Task: estimate the HSE06+D3 result for In2Ga4Te5Se (#8) (-3% biaxial strain in the (010) plane).
Answer: calculated direct band gap 1.418 eV, energy relative to the unstrained structure 8.935 meV per atom and average of the two in-plane principal stresses (tension taken as positive) -0.574 GPa

Task: estimate the TASK result for Ag2TeCl6 (#148) (-0.5% biaxial strain in the (11-20) plane).
Answer: calculated direct band gap 3.199 eV

Task: estimate the HSE06+D3 result for BiNS2F6 (#65) (+0.75% shear strain between [100] and [010]).
Answer: calculated direct band gap 3.065 eV, energy relative to the unstrained structure 0.023 meV per atom and stress in shear 0.037 GPa

Q: What does B3LYP give for Mg2BeHg9S6Te6 (#8)?
A: The calculated direct band gap is 0.618 eV.

Task: estimate the PBE0 result for ordered AuIn0.5Al0.5S0.5Se1.5 (#1).
Answer: calculated direct band gap 3.403 eV and median energy of optical transitions 6.636 eV

Q: What does HSE06 give for Ca6HfS8 (#225) (+1.5% uniaxial strain along [111])?
A: The calculated direct band gap is 3.282 eV, the hole effective mass mh* harmonically averaged over directions is 0.669 m_0, the energy relative to the unstrained structure is 1.215 meV per atom and the σ_uniaxial (tensile > 0) is 1.180 GPa.

Task: estimate the LDA result for 21R-silicon carbide (at 4 GPa).
Answer: calculated direct band gap 2.975 eV
As measured, SiC (3C, F-43m) at ambient pressure has a smallest direct gap of 6.0 eV (298 K).

Q: What does DD-RSH-CAM give for SnBr2 (P-3m1)?
A: The calculated direct band gap is 3.180 eV.
Experimentally, SnBr2 (Pnma) has a band gap of 3.4 eV (powder, 300 K, diffuse reflectance).

Task: estimate the r²SCANh result for Cu2ZnGeSe4 (Pmn21) (-0.8% biaxial strain in the (100) plane).
Answer: calculated direct band gap 0.864 eV
In experiments on unstrained Cu2ZnGeSe4 (I-4), the band gap is 1.38 eV (powder, diffuse reflectance).

Q: What does MN12-SX give for RbTlLi2Cd2Te4 (#21)?
A: The calculated direct band gap is 2.313 eV.

Q: What does r2SCAN give for Sr3SnS (Pm-3m)?
A: The calculated direct band gap is 0.290 eV.

Task: estimate the GW (G0W0@PBEsol) result for ordered Cs0.5K0.5O4Br0.5Cl0.5 (#160).
Answer: calculated direct band gap 7.771 eV and median energy of optical transitions 16.27 eV

Q: What does LDA give for RbKCuAs (P21/m)?
A: The calculated direct band gap is 0.867 eV.

Task: estimate the optB88-vdW result for Ga3N2P (R32) (on the lattice of Ga3N2As).
Answer: calculated direct band gap 1.720 eV

Q: What does GLLB-SC give for InAl5As3P3 (#156) (-2.25% uniaxial strain along [11-20], other dimensions held)?
A: The calculated direct band gap is 1.963 eV.

Task: estimate the HSE06+D3 result for ZnIn2Se4 (R3m).
Answer: calculated direct band gap 0.814 eV
As measured, ZnIn2Se4 (alloy, I-42m) has a smallest direct gap of 1.82 eV.